Computed values

compound  space group  case  method  remark  result  lab value
MgV2F6  C2/m  -  r2SCAN+D3(BJ)  not the ground state  maximum atom-resolved spin moment 2.423 Bohr magnetons  -
Ba2MgCaSe4  P2/m  -  GGA-PBEsol  -  lowest zone-center optical phonon frequency (negative if imaginary) 53.06 cm⁻¹; average electronic part of the relative permittivity 6.177; directionally averaged long-wavelength refractive index 2.485  -
VB2  P63/mmc  -  r2SCAN+rVV10  -  volume 8.2 Å3/atom  VB2 (P6/mmm): volume 7.93 Å³/atom (295 K, diffraction)
Mg2SiO4  P-3m1  -  r²SCAN  without LO-TO splitting  ω_max(Γ) 983 cm⁻¹  Mg2SiO4 (Fd-3m): highest zone-centre phonon 834 cm⁻¹ (Raman)
Ag2HgGeS2Te2  Fmm2  at the lattice parameters of Ag2HgSnS2Te2  r²SCAN  -  avg. NN distance rNN 2.498 Å; average distance from the Ge site to its 4 nearest neighbors 2.448 Å  -
Al4C2SSe  I-4  -  r²SCAN  -  θD^el 624.5 K  -
CaAgSb  P63mc  -  r²SCAN  -  CBM effective mass 0.35 m_e  -
InGa3PAs3  R3m  +1% uniaxial strain parallel to [1-100]  r²SCAN  -  ⟨ε⊥⟩ -0.225 %  -